Computed values

formula; space group; case; measured; theory; remark; result
chalcostibite CuSbS2; Pnma; (100) surface, 15.0 Å film; CuSbS2 (Pnma): optical gap 1.4 eV (taken as an indirect edge, at an unstated temperature, by diffuse reflectance, on a powder); DFT-r2SCAN; -; calculated band gap 0.29 eV
Zr₂TiN₃; I4/mmm; (110) slab, 4.5 Å film; -; DFT-PBE; -; density of states within about 0.2 eV of the Fermi level 0.513 states/eV per atom
wurtzite cadmium sulfide; -; (112̄0) slab, 6.2 Å film; CdS (P63mc): electron affinity 4.5 eV (n-type); DFT-r2SCAN; -; electron affinity 3.87 eV
AlBNP; P6̄m2; neutral phosphorus vacancy, 48-atom cell, from the pure elements; -; PBE+D3(BJ); -; formation energy 5.72 eV
delta-AuSn; P63/mmc; (11-20) surface, 8.6 Å film; -; rev-vdW-DF2; doubtful: it includes the strain energy of another functional's geometry; surface energy 0.77 J/m²
Mg4GeSiO8; Ima2; -; -; HSE06@PBE; -; "calculated widest gap near the Fermi level 5.325 eV; calculated gap between filled and empty levels 5.325 eV"
NbWS₂Se₂; Cm; 2D sheet, 1 layer; -; DFT-r2SCAN; doubtful; work function 5.91 eV
cupric oxide; P4₂/mmc; (101) slab, 10.3 Å film; -; DFT-r2SCAN; -; density of states within about 0.2 eV of the Fermi level 0.589 states/eV per atom
ordered In₀.₅Ga₀.₅P; Pmn2₁; (100) slab, 8.0 Å film; -; DFT-PBEsol; -; surface energy 0.74 J/m²
ZrTi3O8; Pm; neutral O vacancy (site 8 of 8), 24-atom cell, from the pure elements; -; SevenNet-l3i5 (machine-learned potential); -; formation energy 5.78 eV
ordered Mg₀.₅Zn₀.₅O; P4̄m2; silver replacing magnesium, 1 in 8; -; DFT-r2SCAN; doubtful: it includes the strain energy of another functional's geometry; substitution energy 6.67 eV
In₂Ga₄ScAlO₁₂; P1; -; -; DFT-PBEsol; -; mean distance from Sc to its 6 nearest neighbours 2.131 Å
ordered In₀.₆Ga₀.₄P₀.₄As₀.₆; R3m; -; -; MACE-MPA-0+D3(BJ) (machine-learned potential); -; elastic constant C44 21.64 GPa
Al2Bi2Te3; R-3m; Br substituting for Te (3-fold site), 1 in 12; -; DFT (LDA); -; density of states within about 0.4 eV of the Fermi level 0.260 states/eV per atom
HfTiN; Cmmm; carbon replacing nitrogen (next to 4 Hf and 2 Ti), 1 in 8; -; DFT-PBE; -; density of states within about 0.4 eV of the Fermi level 0.499 states/eV per atom
ordered Sn₀.₅Ge₀.₅C; -; 2D sheet; -; DFT-PBEsol; -; "lattice constant a 3.403 Å; mean distance to the nearest neighbour 1.913 Å; height between the outermost atoms 0.000 Å; mean distance from Ge to its 3 nearest neighbours 1.894 Å; mean distance from Sn to its 3 nearest neighbours 2.031 Å"